First-principles data

Within HSE06, Pb3ZrSr4O12 [#2] (+1.6% biaxial strain in the (010) plane) is found to have a calculated Eg (direct) of 2.139 eV.
Within HSE06, MgSiSb2 [#122] is found to have a calculated Eg (direct) of 1.510 eV.
Within HSE06, Si2CN4 [#41] (+0.5% biaxial strain in the (001) plane) is found to have a calculated Eg (direct) of 5.841 eV.
AgSeO3 [#11] (+3% biaxial strain in the (001) plane) was studied in HSE06, where its calculated Eg (direct) equals 2.367 eV, its elastic strain energy equals 8.027 meV/atom and its average in-plane stress (tensile positive) equals 3.148 GPa.
Within HSE06, HfS [I41md] (-1% biaxial strain in the (001) plane) is found to have a calculated Eg (direct) of 0.500 eV, an elastic strain energy of 3.647 meV/atom and an average in-plane stress (tensile positive) of -3.479 GPa.
Within rSCAN, Ba3SSe2 [#164] (on the lattice of Pb3SSe2) is found to have a calculated Eg (direct) of 1.879 eV.
Al4SbP3 [P21] (on the lattice of Al4SbAs3) was studied in HSE06, where its calculated Eg (direct) equals 1.009 eV.
Al4Ga2PNAs4 [#8] (+3% shear strain between [001] and [010]) was studied in mBJ, where its calculated Eg (direct) equals 1.093 eV.
InB4NAs4 [#160] was studied in PBE0, where its calculated Eg (direct) equals 1.672 eV.
NaLa2TaO6 [P21/c] (+2% uniaxial strain along [100]) was studied in r2SCAN, where its calculated Eg (direct) equals 4.635 eV.
Al2GaSb3 [#119] (at 1.5 GPa) was studied in evGW@r²SCAN (remark: doubtful: the pseudopotential, basis or grid may have caused an error), where its calculated Eg (direct) equals 1.566 eV.
Within SCAN0, SnAl2ZnN4 [#82] is found to have a calculated Eg (direct) of 4.002 eV.
chalcopyrite ZnGeAs2 (-3% uniaxial strain along [100]) was studied in DD-r²SCANH, where its calculated Eg (direct) equals 0.873 eV. Experiment gives unstrained ZnGeAs2 (I-42d) a band gap of 1.15 eV.
Within B1WC, BiLi3 [#194] (on the lattice of Li3Sb) is found to have a calculated Eg (direct) of 1.805 eV.
Within r2SCAN, Cd3PbSe2S2 [#5] is found to have a calculated Eg (direct) of 2.237 eV.
wurtzite BAs [#186] (+0.5% biaxial strain in the (10-10) plane) was studied in DD-r²SCANH, where its calculated Eg (direct) equals 2.956 eV. Experimentally, unstrained BAs (zinc blende, F-43m) has a smallest direct gap of 4.12 eV (300 K, spectroscopic ellipsometry).
ordered LiTlS0.5Te1.5 [#5] (-1% biaxial strain in the (001) plane) was studied in GW (G0W0 from r²SCAN), where its calculated Eg (direct) equals 1.542 eV.
8H-SiC was studied in r2SCAN, where its calculated Eg (direct) equals 3.287 eV. In experiments on SiC (cubic, F-43m), the smallest direct gap is 6.0 eV (300 K).
Within GW (G0W0 from HSE06), ZnYPO [#129] is found to have a calculated Eg (direct) of 2.211 eV.
Within DD-r²SCANH, MgBeSn2P2As2 [P1] (+3% biaxial strain in the (001) plane) is found to have a calculated Eg (direct) of 1.422 eV.
2H-MoTe2 [#194] (+2.25% uniaxial strain along [1-100], other dimensions held) was studied in TASK, where its calculated Eg (direct) equals 1.059 eV. As measured, unstrained MoTe2 (P63/mmc) has a smallest direct gap of 1.03 eV (room-temperature photoluminescence).
Ga2MgSiN4 [#121] was studied in GW (G0W0 from r²SCAN), where its calculated Eg (direct) equals 4.729 eV.
Within DD-RSH-CAM, BI3 [P63/m] (at 8 GPa) is found to have a calculated Eg (direct) of 3.000 eV.
Within HSE06, ordered Hg0.4Zn0.6S0.8Se0.2 [#44] (on the lattice of Cd2Zn3S4Se) is found to have a calculated Eg (direct) of 1.535 eV.
MgLa2TiO6 [C2/m] was studied in HSE06, where its calculated Eg (direct) equals 5.049 eV.
Y2O3 [#60] (at 15 GPa) was studied in r2SCAN, where its calculated Eg (direct) equals 5.004 eV. When Y2O3 (Ia-3) at ambient pressure is measured, the band gap is 5.6 eV (approximate).
Within r2SCAN, AuBGeO4 [#82] (on the lattice of AgBGeO4) is found to have a calculated Eg (direct) of 1.195 eV.
PbHf3Ba4O12 [#123] was studied in HSE06, where its calculated Eg (direct) equals 2.639 eV.
Within HISS, SC16 GaAs [#205] (+0.75% biaxial strain in the (111) plane) is found to have a calculated Eg (direct) of 0.272 eV, an elastic strain energy of 1.339 meV/atom and an average in-plane stress (tensile positive) of 1.336 GPa. In experiments on unstrained GaAs (zincblende, F-43m), the band gap is 1.42 eV (300 K, spectroscopic ellipsometry).
Within PBE0, α-cristobalite GeO2 [#92] (+3% biaxial strain in the (110) plane) is found to have a calculated Eg (direct) of 6.191 eV. When unstrained GeO2 (rutile, P42/mnm) is measured, the optical gap is 5.35 eV (direct-allowed transition).
Within HSE06, Mg2Cd4S3Se3 [P3m1] (at 3 GPa) is found to have a calculated Eg (direct) of 2.182 eV.
Within TASK, IrScMgSi [#216] is found to have a calculated Eg (direct) of 1.963 eV.